## Cs2HgSe2 (C2/m, #12)
optPBE-vdW results
cell volume per atom: 44.5 Å³ per atom
experiment: Cs2HgSe2 (Pbam): volume = 39.83 Å³/atom (100 K, diffraction)

## In3AlP4 (R-3m, #166), [0001] axis strained by +3%, remaining dimensions unchanged
DFT (r2SCAN) results
computed Eg: 0.00 eV
experiment: In3AlP4 (alloy, P63mc): band gap = 2.05 eV (nanostructure, 300 K, cathodoluminescence)

## Ca6Cr2O (Fm-3m)
PBEsol+DMFT results
remark: not the ground state
computed Eg: 0.00 eV

## KHF2 (P6_3/mmc, #194), lattice fixed to that of TlHF2
mBJ results
conduction-band effective mass: 0.80 m₀

## TaCr2C (Cmmm, #65)
DFT-PBEsol results
E_form: -0.16 eV per atom

## TeAs2 (P-3m1)
rev-vdW-DF2 results
cell volume per atom: 25.0 Å³ per atom

## TaWCr2C4 (C2/m, #12)
DFT-PBEsol results
lowest optical-branch frequency at the BZ center (negative for an imaginary mode): 62.30 cm⁻¹

## Ca3NiN3 (Cmcm, #63)
MS1 results
density of states within about 0.4 eV of the Fermi energy: 0.295 states/eV per atom
spin polarization P close to the Fermi level: -54.62 %
maximum local spin moment: 0.391 Bohr magnetons

## NiZn2Al (P6_3/mmc, #194), lattice fixed to that of PtZn2Al
hybrid DFT (HSE06) results
density of states within about 0.2 eV of the Fermi energy: 0.215 states/eV per atom

## MgHg2SeTe2 (Immm, #71)
DFT-PBEsol results
cell volume per atom: 25.5 Å³ per atom

## Pd6Si (P4/mmm, #123)
DFT-PBEsol results
density of states within about 0.2 eV of the Fermi energy: 0.609 states/eV per atom
modulus of rigidity (Hill average): 62.22 GPa
VRH Young's modulus: 168.5 GPa
stiffness matrix element C11: 250.4 GPa
stiffness matrix element C12: 174.3 GPa
stiffness matrix element C13: 154.6 GPa

## BaPbZr2O6 (Amm2, #38)
MACE-MPA-0 (machine-learned potential) results
remark: without LO-TO splitting
highest Γ-point phonon frequency: 701 cm⁻¹